Calculated properties

## HgIn2PbCl4 (space group C2/m, monoclinic), (0 1 0) surface, film 4.3 angstroms in thickness
PBEsol results
calculated band gap: 2.55 eV

## Ag3BrI2 (space group Imm2, orthorhombic), (1 0 0) surface, film 11.3 angstroms in thickness
HSE06 results
calculated band gap: 2.66 eV

## RbNbCl6 (space group R-3m, rhombohedral), (11-20) surface, film 19.2 angstroms in thickness
HSE06 results
calculated band gap: 3.30 eV

## TaW4Mo (space group P-3m1, trigonal), (11-20) surface, film 11.2 angstroms in thickness
r2SCAN+D3(BJ)-ATM+SOC results
calculated band gap: 0.00 eV

## MgCd3STe3 (space group P3m1), (11-20) surface, 11.1 Å film
N12-SX results
calculated band gap: 2.40 eV

## K3H2F (space group Immm, orthorhombic)
PBEsol+D3(BJ) results
calculated band gap: 3.57 eV

## BaCu2Si (space group Pmmn, orthorhombic), (1 0 0) surface, film 12.5 angstroms in thickness
HSEsol+SOC results
calculated band gap: 0.00 eV

## FeSeO4 (space group Pmn2_1, orthorhombic), (1 0 0) surface, film 11.9 angstroms in thickness
HSE06 results
remark: not the ground state
calculated band gap: 3.00 eV

## BaCuBi (space group P-6m2, hexagonal), (11-20) surface, film 9.3 angstroms in thickness
HSE06 results
calculated band gap: 0.78 eV

## Au8ZnAl2 (space group P-1, triclinic), (1 0 0) surface, film 9.0 angstroms in thickness
PBEsol results
calculated band gap: 0.00 eV

## Ru5Pt2 (space group Immm, orthorhombic)
vdW-DF results
calculated band gap: 0.00 eV

## Cu2Al3 (space group Fmmm, orthorhombic)
HISS results
calculated band gap: 0.00 eV

## MgLaNO (space group Pca2_1, orthorhombic), (1 0 0) surface, film 8.5 angstroms in thickness
HISS results
calculated band gap: 3.00 eV

## PuOBr (space group P4/nmm, tetragonal)
optPBE-vdW results
remark: doubtful
calculated band gap: 0.00 eV

## Ca4N2BrI (space group R-3m, rhombohedral), (11-20) surface, film 5.6 angstroms in thickness
HISS+SOC results
calculated band gap: 1.57 eV

## Tl2RuCl2Br4 (space group C2/m)
HSE06 results
calculated band gap: 1.08 eV

## MoTlOI4 (space group C2), sheet, 1 layer
r2SCAN results
remark: not the ground state
calculated band gap: 0.81 eV

## In4AlP2Sb3 (space group Imm2, orthorhombic), (0 1 0) surface, film 6.6 angstroms in thickness
HISS+SOC results
calculated band gap: 0.51 eV

## TiMnS4 (space group P2/m, monoclinic)
PBEsol+DMFT results
calculated band gap: 0.00 eV

## Ag8Sn3 (space group C2/m, monoclinic), (1 0 0) surface, film 9.1 angstroms in thickness
PBEsol results
calculated band gap: 0.00 eV

## TiPdNiSn (space group F-43m, cubic), (1 1 0) surface, film 8.8 angstroms in thickness
HSE06 results
calculated band gap: 0.00 eV

## VCr, film, in (010) orientation,, approx. thickness: 10 Å, orientation: {110} (parent cubic basis)
PBEsol results
calculated band gap: 0.00 eV

## Mg2TiGeN4 (space group Pmn21)
DD-RSH-CAM results
calculated band gap: 4.71 eV

## Co2Te2ClBr (space group Pmm2, orthorhombic), nanosheet, 2L
HSE06 results
calculated band gap: 0.00 eV

## WPtNi2 (space group I-4m2, tetragonal), (1 0 0) surface, film 3.6 angstroms in thickness
HSE06 results
calculated band gap: 0.00 eV

## Ti5Te4 (space group I4/m, tetragonal), (1 0 1) surface, film 3.4 angstroms in thickness
PBEsol results
calculated band gap: 0.00 eV

## ZrTiWSi2 (space group Cmmm, orthorhombic)
r2SCAN results
calculated band gap: 0.00 eV

## SnZn3S4 (space group P-43m)
PBEsol results
calculated band gap: 0.28 eV

## MgCd3S3Se (space group Cm, monoclinic), (0 1 0) surface, film 4.1 angstroms in thickness
r2SCAN results
calculated band gap: 2.80 eV

## Hf2Ge (space group I4/mcm, tetragonal), (1 0 1) surface, film 10.2 angstroms in thickness
optB88-vdW results
calculated band gap: 0.00 eV
measured: bulk Hf2Ge (I4/mcm): band gap = 0 eV (metallic, no gap)

## BSi2P (space group I-42d, tetragonal), (1 1 0) surface, film 5.3 angstroms in thickness
HSE12s results
remark: doubtful: the k-mesh, or the interpolation on it, may be too coarse
calculated band gap: 0.00 eV

## MgZrPdAg (space group F-43m, cubic), (1 1 0) surface, film 9.3 angstroms in thickness
TM results
calculated band gap: 0.00 eV